We ran GAM on α-ThSi2-type LaSi2 [#141] (remark: doubtful: it relaxed to a cell whose proportions differ from the given one's by over 8%) and found that its volume per atom is 19.7 Å³ per atom. We ran rev-vdW-DF2 on Na2TaBiO6 [#146] ((0001) in-plane biaxial strain of +1.6%, no out-of-plane cell relaxation) and found that its strain energy Es is 5.218 meV atom⁻¹ and its half-trace of the in-plane stress tensor (compression negative) is 4.344 GPa. We ran LDA on Ca4Bi2O [#139] (+6.75% [001]/[110] shear strain) and found that its theoretical electronic band gap is 0.63 eV. We ran r2SCAN on CdCN2 [R-3m] (+0.5% biaxial strain in the (0001) plane) and found that its static relative permittivity is 11.2. When Y2Ga3N5 [#44] is calculated with PBEsol, the bulk modulus B is 145 GPa. We ran LDA on A15 Mo3Pt [#223] and found that its volume per atom is 15.0 Å³ per atom. In experiments on it, the volume is 15.50 Å³/atom (diffraction). We ran HSE06 on Co2FeAl [Fm-3m] (-2.4% uniaxial strain along [001]) and found that its lowest q = 0 optical phonon frequency ν_opt (minus sign if imaginary) is 238.6 cm⁻¹. When NaZn2GaO4 [#121] (biaxial ε∥ = -1%, (110) plane) is calculated with PBEsol, the strain energy Es is 1.131 meV atom⁻¹ and the half-trace of the in-plane stress tensor (compression negative) is -1.460 GPa. We ran PBEsol on Ti2Rh2Co3Ni [#69] (+1.2% uniaxial strain parallel to [001]) and found that its volume per atom is 12.0 Å³ per atom. We ran r2SCAN on ordered Si0.5Ge0.5O2 [#13] and found that its density is 5.448 g/cm3, its average nearest-neighbor distance ⟨dNN⟩ is 1.783 Å, its lattice parameter a is 4.198 Å, its unit-cell edge length b is 5.180 Å, its lattice parameter c is 4.619 Å and its lattice parameter β (conventional cell) is 91.25 deg. We ran M06-2X on α-LiIO3 (biaxial ε∥ = +1.6%, (0001) plane) and found that its theoretical electronic band gap is 8.49 eV. When unstrained LiIO3 (P63) is measured, the band gap is 4.43 eV (experimental indirect gap at room temperature). When InAl2 [#139] is calculated with r2SCAN, the (ρλ)_c is 6.521 10⁻¹⁶ Ω m². When MgZn2In2O6 [#160] is calculated with PBEsol (remark: doubtful), the static relative permittivity is 13.2. We ran r2SCAN on Cu3Pt [Pm-3m] and found that its density of states within about 0.2 eV of the Fermi energy is 0.418 states/eV per atom, its average electron speed at the Fermi level is 5.615 10⁵ m/s, its G_Hill is 59.88 GPa, its isotropic Young's modulus in the Voigt–Reuss–Hill (VRH) scheme is 162.5 GPa, its C11 is 237.1 GPa and its C12 is 165.2 GPa. We ran r2SCAN on ordered CdS0.5Te0.5 [#31] (P = 1.5 GPa) and found that its theoretical electronic band gap is 0.88 eV. We ran SevenNet-0 (machine-learned potential) on LaRhH6 [R-3m] and found that its volume per atom is 9.9 Å³ per atom. When Au2AgNiIn2 [C2] is calculated with r2SCAN, the volume per atom is 18.3 Å³ per atom. We ran r2SCAN on MgCd5S6 [Cm] (-3.6% biaxial strain in the (010) plane) and found that its strain energy Es is 17.29 meV atom⁻¹ and its half-trace of the in-plane stress tensor (compression negative) is -3.014 GPa. When Ag2CdTiS2Se2 [#42] is calculated with SevenNet-l3i5 (machine-learned potential) (remark: without LO-TO splitting), the maximum zone-center phonon frequency (no LO-TO splitting) is 380 cm⁻¹. We ran GW (G0W0@r2SCAN) on Mg2PN3 [#36] and found that its theoretical electronic band gap is 5.68 eV. Experimentally, it has a band gap of 5.0 eV (powder, diffuse reflectance). We ran HSE06 on Ca2ThTe2S2 [#65] (remark: doubtful: it includes the strain energy of another functional's geometry) and found that its Ca2ThTe4–Ca2ThS4 mixing energy (Cmmm endmembers as reference) is 49.55 meV atom⁻¹. When La2PtGe [#38] is calculated with PET-OMat-S (machine-learned potential), the lowest q = 0 optical phonon frequency ν_opt (minus sign if imaginary) is 64.59 cm⁻¹. We ran r2SCAN+D3(BJ) on MoSbBi [#139] ((001) in-plane biaxial strain of +1.5%, no out-of-plane cell relaxation) and found that its density of states within about 0.2 eV of the Fermi energy is 0.513 states/eV per atom, its strain energy Es is 5.366 meV atom⁻¹ and its half-trace of the in-plane stress tensor (compression negative) is 2.366 GPa. We ran PBEsol on AuBiOS [#67] (remark: without LO-TO splitting) and found that its maximum zone-center phonon frequency (no LO-TO splitting) is 418 cm⁻¹.